First-principles data

Formula	Space group	System	Method	Remark	Result	measured
orthorhombic PtNiCuZn intermetallic	Pmm2	(110) facet, 8.7 Å thick	GGA-PBE	doubtful	density of states within about 0.2 eV of the Fermi level 0.715 states/eV per atom	-
Al2CS	R3m	(11-20) surface, 5.2 Å film	PBE0@PBE	doubtful: the step to a band edge, which was taken from another method's bands, may not hold here	calculated band gap 1.56 eV	-
RuPtCu2Al8	C222	neutral Al vacancy (next to 11 Al, 2 Cu and 2 Pt), 36-atom cell, from the pure elements	PET-OMat-S (machine-learned potential)	-	defect formation energy 0.88 eV	-
trigonal gallium aluminum arsenide (GaAl2As3)	P3m1	-	HSEsol	-	calculated widest gap near the Fermi level 1.952 eV; calculated gap between filled and empty levels 1.952 eV	-
orthorhombic iron nickel boride (FeNiB2)	Pmn2_1	(010) facet, 10.2 Å thick	GGA-PBEsol	doubtful	surface energy 2.82 J/m2	-
orthorhombic WMo2 intermetallic	Fmmm	(100) facet, 4.7 Å thick	GGA-PBEsol	-	mean distance to the nearest neighbour 2.575 Å; distance between the film's outermost nuclei 2.923 Å; shortest distance between two atoms 2.517 Å	-
triclinic ordered BaAg2Hf0.5Zr0.5O4	P-1	-	GGA-PBE	-	energy of mixing from BaAg2HfO4 and BaAg2ZrO4 in the C2/m structure -0.122 meV/atom	-
2H-GaSb	-	(10-10) facet, 7.5 Å thick	LAK	-	ionization energy 4.68 eV	GaSb (F-43m): ionisation energy 4.71 eV (photothreshold)
tetragonal strontium silver silicide (SrAg2Si2)	I4/mmm	-	SevenNet-0 (machine-learned potential)	-	volume 20.7 Å³/atom	volume 20.11 Å³/atom (diffraction)
rhombohedral silver copper oxide (AgCu3O2)	R-3m	-	GGA-PBE	doubtful	shear modulus (Hill average) 9.51 GPa; Young's modulus (Hill average) 27.28 GPa; elastic constant C11 92.07 GPa; elastic constant C12 56.08 GPa; elastic constant C13 64.45 GPa; elastic constant C33 77.24 GPa	-
trigonal PdTeSe	P3m1	(11-20) facet, 3.9 Å thick	GGA-PBEsol	-	mean distance to the nearest neighbour 2.533 Å; distance between the film's outermost nuclei 2.881 Å; shortest distance between two atoms 2.527 Å	-
monoclinic ordered Ta0.5Nb0.5As0.5P0.5	Cm	-	GGA-PBE	-	lattice constant a 12.07 Å; lattice constant b 3.404 Å; lattice constant c 6.812 Å; β of the conventional cell 106.2 °	-